1. Mn$_2$Fe$_3$Pt$_3$ (R3m, No. 160), P = 6 GPa: PBEsol (remark: doubtful: the run may have ended in a false, metastable or unconverged electronic or spin state) volume 13.1 Å3/atom
2. C$_5$H$_4$Br$_2$OS$_2$ (C2/c, No. 15): rVV10 volume 14.7 Å3/atom [experiment: volume = 15.00 Å³/atom (100 K, diffraction)]
3. Au2CuGe4 (R-3m): HISS volume 18.6 Å3/atom
4. Co5Pd (P4/mmm), -1.5% biaxial strain in the (110) plane: PBEsol volume 11.0 Å3/atom
5. beta-oxygen (O): rVV10 volume 16.9 Å3/atom
6. BaLuTe$_2$H (P4/mmm, No. 123): HSE06 volume 30.0 Å3/atom
7. Fe$_3$As$_2$O$_8$ (P$\bar{1}$, No. 2), -2% biaxial strain parallel to (001): r2SCAN volume 12.2 Å3/atom
8. Cu$_5$Au$_5$Sn$_2$ (P2, No. 3), P = 5 GPa: SevenNet-l3i5 (machine-learned potential) volume 15.8 Å3/atom
9. KMn$_4$As$_3$ (P4/mmm, No. 123): r2SCAN volume 22.4 Å3/atom
10. La$_2$ScInO$_6$ (C2/m, No. 12): r²SCAN+rVV10 volume 13.6 Å3/atom
11. FeSbO$_4$ (I4$_1$md, No. 109), -2.4% biaxial strain parallel to (001): r2SCAN volume 10.7 Å3/atom
12. chalcopyrite LiInTe2 (I-42d): r2SCAN volume 33.4 Å3/atom
13. Mo$_2$STe$_3$ (P3m1, No. 156), ordered P3m1 structure with 22% unlike-atom pairs: rev-vdW-DF2 volume 23.4 Å3/atom
14. GaAl2P3 (P3m1), +0.8% uniaxial strain along [0001]: r2SCAN volume 20.5 Å3/atom
15. Ge$_7$S$_5$Se$_2$ (C2/m, No. 12): PBEsol volume 19.7 Å3/atom
16. Ir$_2$HgGa (P4$_2$/mmc, No. 131): SevenNet-0 (machine-learned potential) volume 16.2 Å3/atom
17. ZrCrSi4C6 (Pmm2), -2% uniaxial strain along [001]: r2SCAN volume 11.3 Å3/atom
18. ScAg2O4 (I41/a), -1.5% uniaxial strain along [001]: r2SCAN volume 11.5 Å3/atom
19. Sc2GeO5 (C2/c), -2% uniaxial strain along [010]: PBEsol volume 12.5 Å3/atom [experiment: unstrained Sc2GeO5 (C2/c): volume = 12.69 Å³/atom (diffraction)]
20. NiAgCu$_2$In$_2$ (P3m1, No. 156): r2SCAN volume 15.3 Å3/atom
21. InSb (Cmcm, No. 63): MACE-MPA-0 (machine-learned potential) volume 29.4 Å3/atom [experiment: InSb (F-43m): volume = 33.98 Å³/atom (diffraction)]
22. Nb7Cr (I4/mmm): LDA volume 16.4 Å3/atom
23. C$_{16}$H$_{10}$ZnN$_4$S$_4$ (C2, No. 5), +2% biaxial strain parallel to (010): r²SCAN+D3(BJ) volume 12.2 Å3/atom
24. B1 BeO: PBEsol volume 5.9 Å3/atom [experiment: BeO (P63mc): volume = 6.90 Å³/atom (diffraction)]